Calculated properties

DFT-r2SCAN run on Cu2InAlO4 in R-3m, +3% uniaxial strain along [0001] finished: calculated E_g (direct) = 1.618 eV
DFT-PBE run on Cs2P2V in Ibam finished: calculated gap between occupied and unoccupied bands at the sampled k-points (may overestimate the band gap, reported as 0 below 0.1 eV) = 0.00 eV
DFT-PBE run on O4TiW in I-4m2, +1.2% shear deformation between [100] and [001] finished: near-Fermi-level density of states (DOS, window half-width ≈ 0.2 eV) = 0.334 states/eV per atom, E_strain = 0.299 meV per atom, shear stress = 0.717 GPa
PET-OMAD-S (machine-learned potential) run on MoS4Ta, 2D form, biaxially strained in plane by -0.8% finished: E_strain = 1.702 meV per atom, average in-plane stress σ_2D (+ tensile, − compressive) = -1.142 N/m
PBE0@PBE run on ordered Ge1.5Si1.5N4 in Pm, +4.5% shear deformation between [100] and [010] finished: calculated E_g (direct) = 5.615 eV
r2SCAN+rVV10 run on In2PSb in R-3m, on the lattice of In2AsSb finished: near-Fermi-level density of states (DOS, window half-width ≈ 0.2 eV) = 0.513 states/eV per atom, mean Fermi speed = 7.291 10⁵ m/s
SevenNet-l3i5 (machine-learned potential) run on BaMg4Si3 in P4/mmm finished: average volume per atom = 23.0 Å^3/atom; vs experimental value: volume 22.90 Å³/atom (293 K, diffraction)
optB88-vdW run on WReSe4 in P-6m2 finished: near-Fermi-level density of states (DOS, window half-width ≈ 0.2 eV) = 0.652 states/eV per atom, G_H = 20.38 GPa, VRH Young's modulus = 51.67 GPa, elastic stiffness c11 = 87.81 GPa, elastic stiffness c12 = 34.26 GPa, elastic stiffness c13 = 15.25 GPa
PET-OMat-S (machine-learned potential) run on As5NiOs3Sb3 in Pm finished: formation energy per atom = -0.10 eV per atom
MACE-MPA-0+D3(BJ) (machine-learned potential) run on Al2GeO5 in Pnma finished: lowest optical phonon frequency at Γ (imaginary shown as negative) = 79.22 cm^-1
GW (G0W0@PBE) run on 1T-SnSe2 in P-3m1, +3.6% shear strain between [1-100] and [0001] finished: calculated electronic band gap = 1.12 eV; vs experimental value: unstrained SnSe2 (P-3m1): band gap 1.05 eV (approximate value)
HSE06@PBE run on As2GaIn2P in Cm, uniaxial strain ∥ [001]: +1% finished: calculated E_g (direct) = 0.763 eV